crystal  space group  functional  atomic volume [Å^3/atom]  experimental value
Ba2Pd9Sb3  C2/c  PBEsol  20  -
rhombohedral Al3O3(PO4)  #160  HSE06  10  -
hexagonal terbium(III) hydroxide  -  r2SCAN  9  volume 8.86 Å³/atom (diffraction)
tetragonal Be36Ge(CN2)35N2  #121  r2SCAN  10  -
SrGa2O4  Pnma  r2SCAN  11  SrGa2O4 (P21/c): volume 14.42 Å³/atom (diffraction)
Li3As  P63/mmc  r2SCAN  16  volume 16.27 Å³/atom (diffraction)
triclinic Ta4Nb5W2  #2  r2SCAN  18  -
CdGa4Sb4Te  R3m  HSE06+D3  29  -
orthorhombic UPt2Si  #62  r2SCAN  18  -
tetragonal ordered Ta0.5Nb0.5O2  #80  r2SCAN  12  -
monoclinic NaFeAs2O7  #14  r2SCAN+U  13  -
Ni2SbTe2  P63/mmc  r2SCAN+rVV10  21  volume 20.75 Å³/atom (diffraction)
orthorhombic Co2RuSn3  #51  r2SCAN  18  -
tetragonal uranium diarsenide  #129  r2SCAN+rVV10  22  volume 21.15 Å³/atom (diffraction)
Sc2Ge2O7  P21/c  r2SCAN  12  -
Al7Si16AsO48  P1  r2SCAN+rVV10  12  -